Calculated properties

trigonal Te | PBEsol+D3(BJ) (remark: without LO-TO splitting) | top optical phonon: 128 cm-1; vs experimental value: highest zone-centre phonon 142 cm⁻¹ (Raman)
Cr4CN3 (Pm-3m) | GGA-PBEsol (remark: not the ground state) | density: 6.592 g/cm³ | mean distance to the nearest neighbour: 2.021 Å | lattice constant a: 4.041 Å | mean distance from the Cr site to its 6 nearest neighbours: 2.021 Å
ordered InTe0.5Se0.5 (R3m) | r2SCANh | calculated smallest direct gap: 0.783 eV
AlTa8TiC6 (P-6m2), under uniaxial strain of -2% in the [11-20] direction | GGA-PBE | uniaxial stress, positive in tension: -7.340 GPa
AgBiI4 (Imma), +1.5% shear strain between [100] and [001] | GGA-PBE | energy relative to the unstrained cell: 0.115 meV/atom | shear stress: 0.058 GPa
ZnCd2Te3 (I-4m2), biaxial ε∥ = -2%, (001) plane | GGA-PBE | strain normal to the (001) plane: 2.382 %
wurtzite MgTe, biaxial ε∥ = +1.5%, (10-10) plane | GGA-PBE | lattice constant c: 7.611 Å | density: 3.605 g/cm³ | mean distance to the nearest neighbour: 2.821 Å | shortest distance from Te to its first shell of neighbours: 2.821 Å | longest distance from Te to its first shell of neighbours: 2.845 Å | strain normal to the (10-10) plane: -1.449 %; vs experimental value: unstrained MgTe (P63mc): a = 4.54, c = 7.395 Å; unstrained MgTe (wurtzite, P63mc): density 3.85 g/cm³
BP (P63/mmc) | GFN1-xTB (tight binding) | lowest optical phonon at the zone centre (negative if imaginary): -260.1 cm⁻¹
Sn2SrSi2 (P-3m1), under uniaxial strain of +0.75% in the [0001] direction | GGA-PBE | volume: 27.5 Å³/atom
FeB-type TiSi (Pnma), +1.5% uniaxial strain along [010] | GGA-PBE (remark: without LO-TO splitting) | top optical phonon: 437 cm-1
thortveitite (Sc2Si2O7), biaxial ε∥ = +1%, (001) plane | GGA-PBEsol | longest distance from Si to its first shell of neighbours: 1.644 Å | strain normal to the (001) plane: -1.022 %
beta-Ti | revTPSS (remark: doubtful: the cell is unstable against strain in DFT) | elastic constant C11: 99.06 GPa | elastic constant C12: 124.6 GPa | elastic constant C44: 45.81 GPa